First-principles data

Q: What does DFT-PBEsol give for WTi3Si2Ge2 (space group Pm) (-1.2% (001) biaxial strain)?
A: The V/N is 14.8 Å^3/atom.

Q: What does PET-MAD-S 1.6 (machine-learned potential) give for Ba2HfPbO6 (space group P4/mmm)?
A: The B0 is 139 GPa.

Q: What does PBE+U give for ordered Rb0.5Na3.5FeO3 (space group C2/m)?
A: The V/N is 16.7 Å^3/atom.

Task: estimate the DFT (LDA) result for Hg2GeSe4 (space group Aem2).
Answer: E_f -0.17 eV/atom

Task: estimate the DFT-r2SCAN result for Ga2AlPAs2 (space group I-4m2).
Answer: V/N 22.1 Å^3/atom

Task: estimate the SevenNet-0 (machine-learned potential) result for Ti2Mo9Cu (space group C2/m) (applied [100]–[001] shear of +2.25%).
Answer: strain energy Es 0.875 meV/atom and stress in shear 0.800 GPa

Task: estimate the DFT-PBEsol result for ordered InP0.5Sb0.5 (space group R-3m) (+2% (0001) biaxial strain).
Answer: V/N 24.1 Å^3/atom

Task: estimate the PBE+U result for K2CuV2O7 (space group P-421m).
Answer: lattice constant a 8.771 Å and c 5.526 Å

Task: estimate the DFT-PBEsol result for rock-salt ZrN (space group Fm-3m).
Answer: V/N 11.9 Å^3/atom
When it is measured, the volume is 11.99 Å³/atom (diffraction).

Q: What does DFT-HSE06 give for zinc-blende MgTe?
A: The calculated smallest direct gap is 3.255 eV.
Experimentally, MgTe (F-43m) has a band gap of 3.5 eV (quoted in the Experimental column of Table 1).

Q: What does DFT-r2SCAN give for ordered Sn0.5Ge0.5TiO4 (space group P3) (at a pressure of 1.5 GPa)?
A: The volumetric strain is -9.585 %.

Task: estimate the DFT-r2SCAN result for YScO3 (space group R-3c) (at a pressure of 3 GPa).
Answer: V/N 12.3 Å^3/atom

Task: estimate the DFT-PBE result for CdHg4Te5 (space group I-4m2) (+0.75% biaxial strain in the (100) plane).
Answer: c 33.29 Å, density 6.952 g/cc, average nearest-neighbour interatomic distance 2.884 Å, distance from cadmium to the closest atom in its first coordination shell 2.876 Å, first-shell Cd bond distance (max.) 2.883 Å and strain perpendicular to the (100) plane -0.642 %

Task: estimate the DFT-PBE result for AuSbS2 (space group C2/m) (at a pressure of 0.5 GPa).
Answer: V/N 21.8 Å^3/atom

Q: What does DFT-PBEsol give for a sheet of MoSSe (+1% uniaxial strain in its plane, at right angles to a shortest lattice vector) (remark: doubtful)?
A: The valence band maximum below the vacuum level is 6.07 eV.

Q: What does rigid-ion Morse (force field) give for Sr2TiSnO6 (space group I4/m) (-0.8% [100] uniaxial strain) (remark: doubtful: this method may have relaxed the cell to another structure than the given one)?
A: The lowest zone-center optical phonon frequency (negative if imaginary) is 26.97 1/cm.

Task: estimate the PBE0@PBE result for SrBiO2I (space group Cmcm).
Answer: calculated band gap Eg 4.53 eV

Task: estimate the MACE-MPA-0 (machine-learned potential) result for NaAu3Se2 (space group P-3m1).
Answer: V/N 27.8 Å^3/atom

Task: estimate the MACE-MPA-0 (machine-learned potential) result for Sr2ZrPbO6 (space group P4/m) (remark: without LO-TO splitting).
Answer: ω_max(Γ) 659 1/cm

Task: estimate the MACE-MPA-0 (machine-learned potential) result for LuTiSeO6 (space group P312).
Answer: lowest zone-center optical phonon frequency (negative if imaginary) -149.3 1/cm

Q: What does DFT (LDA) give for In2GaP2Sb (space group P3m1)?
A: The lowest zone-center optical phonon frequency (negative if imaginary) is 43.33 1/cm.

Q: What does PET-MAD-S 1.6 (machine-learned potential) give for WZ GaAs (at a pressure of 2 GPa)?
A: The V/N is 22.2 Å^3/atom.
Measurements on GaAs (F-43m) at ambient pressure find a volume of 22.59 Å³/atom (diffraction).

Task: estimate the DFT-r2SCAN result for TiHf2NbO8 (space group P2) (+1.5% [010] uniaxial strain).
Answer: magnetization M 0.08 Bohr magnetons per atom

Task: estimate the DFT-r2SCAN result for Li12CrMoN8 (space group P-4m2).
Answer: calculated smallest direct gap 2.128 eV

Task: estimate the PET-OMat-S+D3(BJ) (machine-learned potential) result for ordered GaAs0.5Sb0.5 (space group P3m1).
Answer: E_f -0.16 eV/atom

Q: What does DFT-PBEsol give for TiVSi (space group R3m) (at a pressure of 6 GPa)?
A: The calculated band gap Eg is 0.00 eV.

Task: estimate the HSE06@PBE result for ordered Ge0.125Si0.875C (space group P3m1) (applied [1-100]–[0001] shear of +2.25%).
Answer: calculated band gap Eg 2.84 eV

Task: estimate the revTPSS result for Fe3NiB2 (space group Fmm2).
Answer: calculated band gap Eg 0.00 eV

Task: estimate the DFT-PBE result for ordered Zr0.25Ti0.75N (space group C2/m) (+3% (010) biaxial strain).
Answer: electronic DOS in a window of about ±0.2 eV centered on the Fermi energy 0.436 states/eV per atom, strain energy Es 27.20 meV/atom and average in-plane stress (tensile positive) 13.65 GPa

Task: estimate the optB88-vdW result for CsRbSnCl6 (space group F-43m).
Answer: E_f -1.90 eV/atom

Q: What does DFT-PBE give for orthorhombic NiGe (+0.8% (001) biaxial strain)?
A: The first-shell Ni bond distance (max.) is 2.814 Å and the strain perpendicular to the (001) plane is -0.853 %.

Q: What does PBE+D3(BJ) give for AlBNP (space group P-6m2) (+1% [11-20] uniaxial strain)?
A: The strain energy Es is 1.638 meV/atom and the uniaxial tensile stress (negative in compression) is 3.797 GPa.